DFT results

## Ta2Mo (space group P-3m1)
MACE-MPA-0 (machine-learned potential) results
energy of formation: -0.11 eV/atom

## NiO2F (110) (space group C2221), 4.0 Å thick film
DFT-HSE06 results
net moment: 0.25 μB/atom

## Ba2Al (space group I4/mmm), Pb dopant on an Al site, 1/9 substitution
SOGGA11 results
remark: doubtful: it relaxed to a cell whose proportions differ from the given one's by over 8%
density of states within about 0.4 eV of the Fermi level: 0.982 states/eV per atom

## Cu2FeSnS4 (space group I-42m)
DFT-HSE06 results
remark: not the ground state
largest spin moment on one atom: 3.381 μB

## RuCo2Ni2 (space group C2/m), (100) surface, 7.2 Å film
AM05 results
density of states within about 0.2 eV of the Fermi level: 1.708 states/eV per atom
spin polarisation near the Fermi level: -34.11 %
largest spin moment on one atom: 1.514 μB

## V3Ir (space group Fm-3m)
GAM results
remark: doubtful: it includes the strain energy of another functional's geometry
energy of formation: -0.34 eV/atom

## Ca4In2O (space group I41/amd)
SG4 results
density of states within about 0.4 eV of the Fermi level: 0.336 states/eV per atom

## MgCo2P2 (space group I4/mmm), In dopant on a Mg site, 1/5 substitution
HSEsol results
density of states within about 0.4 eV of the Fermi level: 0.409 states/eV per atom

## CrRh (space group P4/mmm), Co dopant on a Rh site, 1/16 substitution
DFT (LDA) results
density of states within about 0.4 eV of the Fermi level: 1.078 states/eV per atom

## D019 Fe3Ge (space group P63/mmc), Ni substituting for Fe, 16.7% Ni
DFT-PBEsol results
density of states within about 0.4 eV of the Fermi level: 0.853 states/eV per atom
spin polarisation near the Fermi level: -30.99 %
net spin moment of the cell: 10.6 μB
largest spin moment on one atom: 2.186 μB

## Heusler NbCo2Al
DFT-PBEsol results
density of states within about 0.4 eV of the Fermi level: 0.513 states/eV per atom
spin polarisation near the Fermi level: 15.60 %
largest spin moment on one atom: 1.014 μB
measured: ordered moment 0.67 μB (for Co)

## K2TlPO4 (space group Imm2)
r²SCAN+D4 results
volume: 17.0 Å³/atom

## Y3AgIn5 (space group P31m), neutral Y vacancy defect, supercell of 27 atoms
DFT-r2SCAN results
density of states within about 0.4 eV of the Fermi level: 0.385 states/eV per atom

## Mg5Se2S2Te (space group Cm)
DFT (LDA) results
calculated band gap: 1.58 eV

## LaI3 (space group Cmcm), sheet, 1 layer
r²SCAN+D4 results
electron affinity: 3.76 eV

## Ni5O8 (100) (space group C2/m), 9.0 Å thick film
DFT-HSE06 results
remark: not the ground state
ionization energy: 6.42 eV